First-principles data

crystal	space group	system	method	remark	result	observed
Cd6SSeTe8Zn4	P1, no. 1	(001) biaxial strain, ε = -1%	sX-LDA	-	theoretical band gap 1.32 eV	-
PdTa	P4/nmm, no. 129	under uniaxial strain of +1% in the [100] direction	DFT (LDA)	-	density of states within about 0.2 eV of the Fermi level 0.572 states/eV per atom; mean Fermi velocity 4.420 10⁵ m/s; energy relative to the unstrained cell 0.558 meV/atom; uniaxial stress, positive in tension 0.913 GPa	-
Cd6S2SeTe3	Cm	-	WC	doubtful: the gap is so narrow that the bands may be inverted	hole mass (harmonic mean over directions) 0.110 m_e	-
CrSCl (chromium thiochloride)	Pmmn, no. 59	-	HSEsol	-	largest spin moment on one atom 3.021 μB	-
CuGeO3 (copper metagermanate)	P21/c, no. 14	-	BEEF-vdW	-	theoretical band gap 0.00 eV	CuGeO3 (orthorhombic chain germanate, Pmma): band gap 3.5 eV (optical absorption)
GaPt9Sc2	P4/mmm, no. 123	-	DFT-PBEsol	-	density of states within about 0.4 eV of the Fermi level 0.579 states/eV per atom; shear modulus (Hill average) 98.19 GPa; Young's modulus (Hill average) 258.5 GPa; elastic constant C11 330.9 GPa; elastic constant C12 186.0 GPa; elastic constant C13 186.4 GPa	-
As4U3	I-43d, no. 220	-	DFT-HSE06	-	magnetic moment 0.86 μB/atom	saturation moment per atom 0.733 μB (Th3P4 type)
AlCo8NbTi2	Fmmm, no. 69	(001)-plane biaxial strain: +2%, cell clamped out of plane	DFT-HSE06	-	theoretical band gap 0.00 eV	-
SnTe2 (tin ditelluride)	I4/mcm, no. 140	-	LDA+SOC	-	density of states within about 0.2 eV of the Fermi level 0.239 states/eV per atom	-
PtTaTe5	Cmcm, no. 63	(010)-plane biaxial strain: +3%, cell clamped out of plane	r2SCAN+D3(BJ)	-	density of states within about 0.4 eV of the Fermi level 0.313 states/eV per atom; energy relative to the unstrained cell 23.39 meV/atom; mean in-plane stress, positive in tension 4.204 GPa	-
ordered Cd0.8Zn0.2S	I-4m2, no. 119	-	DFT-PBEsol	doubtful	mean electronic relative permittivity 6.376; extinction coefficient at 589 nm 0.258; long-wavelength refractive index (mean over directions) 2.525	-
AlNbO4 (aluminum orthoniobate)	P21212, no. 18	(100)-plane biaxial strain: +1%, cell clamped out of plane	DFT-HSE06	-	theoretical band gap 3.78 eV	-